1. ordered GeS0.2Se0.2Te0.6 in Cm, monoclinic, +1% uniaxial strain along [010]: DFT (PBE) calculated smallest direct gap 0.633 eV
2. ordered Ga0.5Al0.5N in P3m1, trigonal: DFT (PBEsol) calculated smallest direct gap 2.621 eV
3. AlB3N4 in Pmm2, orthorhombic, at 0.5 GPa: HSE06@PBE calculated smallest direct gap 4.195 eV
4. Hf4SO7 in P1, +2% uniaxial strain along [010]: HSE06@PBE calculated smallest direct gap 4.771 eV
5. cubic GaN, +2.4% biaxial strain in the (001) plane: HSE06@PBE calculated smallest direct gap 2.712 eV [measured: unstrained GaN (zincblende, F-43m): band gap 3.3 eV (0 K, direct)]
6. TaVO5 in Pnma, orthorhombic, -3.6% biaxial strain in the (001) plane: HSE06 hybrid DFT calculated smallest direct gap 3.501 eV
7. CdInAlO4 in Imma, orthorhombic, +3% biaxial strain in the (001) plane: HSE06@PBE calculated smallest direct gap 2.657 eV
8. ordered Ge0.25Si0.75O2 in Pmmm, orthorhombic, +1.5% shear strain between [001] and [100]: HSE06@PBE calculated smallest direct gap 5.973 eV
9. InGa5P3As3 in Cm, monoclinic, -2.25% biaxial strain in the (001) plane, other dimensions held: DFT-LDA calculated smallest direct gap 0.702 eV
10. anatase-type ZrO2, -2% biaxial strain in the (110) plane: GW (G0W0 from PBE) calculated smallest direct gap 5.775 eV [measured: unstrained ZrO2 (monoclinic, P21/c): smallest direct gap 5.3 eV (electron energy loss spectroscopy)]
11. orthorhombic KNbO3, +0.75% shear strain between [100] and [010]: rSCAN calculated smallest direct gap 3.607 eV
12. K2TaNbO6 in Fm-3m: GW (G0W0 from PBEsol) calculated smallest direct gap 2.849 eV
13. cubic CsPbF3 in Pm-3m: HSE06 hybrid DFT calculated smallest direct gap 3.756 eV
14. AuGaAsCl in I212121, orthorhombic: PBE+D3(BJ) calculated smallest direct gap 0.728 eV
15. wurtzite BN: r²SCAN0 calculated smallest direct gap 11.14 eV [measured: BN (hexagonal layered, P63/mmc): smallest direct gap 6.36 eV (film, 300 K, photocurrent excitation spectroscopy)]
16. ordered SrZr0.5Ti0.5O3 in I4/m, tetragonal, +0.5% uniaxial strain along [001]: HSE03 calculated smallest direct gap 3.954 eV